Calculated properties

Calculations on Zn₂NiO₃ (P3̄m1) with HSE06 yield a largest spin moment on one atom of 1.696 μB.
Calculations on RbUO₃ (Pm3̄m) with LDA+U yield a largest spin moment on one atom of 1.070 μB. In experiments on RbUO3 (Pm-3m), the ordered moment is 0.2 μB (for U, low-temperature neutron powder diffraction).
With HSE06, we obtain for MgCoAl₄O₈ (F4̄3m) a largest spin moment on one atom of 2.592 μB, a Poisson's ratio (Hill average) of 0.284, a longitudinal speed of sound in a polycrystal of 9.299 km/s, a transverse speed of sound in a polycrystal of 5.106 km/s and an elastic Debye temperature of 801.8 K.
With r2SCAN, we obtain for FeSbO₄ (I4₁md) (-2.4% (001) biaxial strain) (remark: doubtful: the result may have an error that comes from the set-up or the analysis) a largest spin moment on one atom of 3.970 μB.
With rVV10, we obtain for FeCl2 (P21) (remark: not the ground state) a largest spin moment on one atom of 3.485 μB. Experimentally, FeCl2 (hexagonal, R-3m) has an ordered moment of 4.4 μB (for Fe, neutron diffraction).
Calculations on FePt₆Au (P4/mmm) with PBEsol yield a largest spin moment on one atom of 3.172 μB and an orbital moment of the most magnetic element of 0.062 μB.
Calculations on BaReF₆ (R3̄) with vdW-DF yield a largest spin moment on one atom of 2.213 μB.
With MS-PBEl, we obtain for MnPdP (Pmmn) (two-up, two-down spin sequence) a largest spin moment on one atom of 2.079 μB.
With HSE06, we obtain for HfMoSn₂Se₈ (C2/m) a largest spin moment on one atom of 1.660 μB.
With r²SCAN+D3(BJ), we obtain for FeGaI₆ (Cm) (P = 2 GPa) a largest spin moment on one atom of 3.640 μB.
Calculations on Cs₂NaFeBr₆ (Fm3̄m) with r2SCAN (remark: not the ground state) yield a largest spin moment on one atom of 4.005 μB.
With rVV10, we obtain for SrMnBi₂ (I4̄m2) a largest spin moment on one atom of 3.640 μB. In experiments on SrMnBi2 (I4/mmm), the ordered moment is 3.75 μB (single crystal, for Mn, 10 K, single-crystal neutron diffraction).
Calculations on O (P42/mnm) (at 1.5 GPa) with LDA yield a largest spin moment on one atom of 0.625 μB.
With r2SCAN, we obtain for CaPr₂Sc₂O₇ (I4/mmm) (cell parameters taken from SrPr₂Sc₂O₇) a largest spin moment on one atom of 1.820 μB.
With r2SCAN, we obtain for double perovskite Ba₂GdSbO₆ a largest spin moment on one atom of 6.739 μB.
With N12-SX, we obtain for KNaNpCl₆ (Cm) a largest spin moment on one atom of 2.993 μB.
Calculations on Cs₂Li₂RhO₄ (Immm) with HSE06 yield a largest spin moment on one atom of 0.620 μB.
With PBE0, we obtain for Cr₂OSBr₂ (Pmmn) (P = 1 GPa) a largest spin moment on one atom of 2.783 μB.
With HSE06, we obtain for Fe₂P₂O₇ (P2₁/c) a largest spin moment on one atom of 3.618 μB.
Calculations on CrMn2I6 (C2/m) with HSE06 yield a largest spin moment on one atom of 4.626 μB.
With r2SCAN, we obtain for Cd₂Mn₂SSe₃ (P1) (uniaxial [001] strain of -1.2%) a largest spin moment on one atom of 4.387 μB, an energy relative to the unstrained cell of 0.509 meV/atom and a uniaxial stress, positive in tension of -0.518 GPa.
Calculations on SrMnO₃ (R3̄c) (antiferromagnetic order between adjacent (0001) planes) with PBEsol yield a largest spin moment on one atom of 2.294 μB and an energy relative to the ferromagnetic start of -160.0 meV per Mn atom. Measurements on SrMnO3 (Pm-3m) find an ordered moment of 2.6 μB (for Mn, 77 K, neutron diffraction).
With WC, we obtain for CrIr₅ (Cmmm) (collinear up-up-down state) a largest spin moment on one atom of 0.596 μB.
Calculations on HfZrMoTiO₈ (P222) (uniaxial [010] strain of -0.8%) with sX-LDA yield a largest spin moment on one atom of 1.777 μB.
With HSE06, we obtain for CoGa2O6 (Pnnm) (on the lattice of IrGa2O6) a largest spin moment on one atom of 0.787 μB.
Calculations on VNbO₄ (Cmm2) (↑↑ spin arrangement) with HSE06 yield a largest spin moment on one atom of 1.798 μB.
Calculations on CoIn₂TiO₆ (R3) (+0.75% (0001) biaxial strain) with HSE06 yield a largest spin moment on one atom of 2.708 μB.
Calculations on MgNiO2 (P4/mmm) with r2SCAN yield a largest spin moment on one atom of 1.700 μB.
Calculations on Ba₂MnS₃ (Pnma) with vdW-DF2 (remark: not the ground state) yield a largest spin moment on one atom of 4.093 μB. In experiments on it, the ordered moment is 3.38 μB (orthorhombic Pnma, single crystal, for Mn, 4 K, single-crystal neutron diffraction).
With r2SCAN, we obtain for VSe2 (R3m) (at 0.5 GPa) a largest spin moment on one atom of 1.116 μB.
Calculations on MnFe₃Te₄ (P4̄2m) with HSE06 yield a largest spin moment on one atom of 4.443 μB.
Calculations on FeCuO₃ (R3̄) with r2SCAN yield a largest spin moment on one atom of 2.221 μB.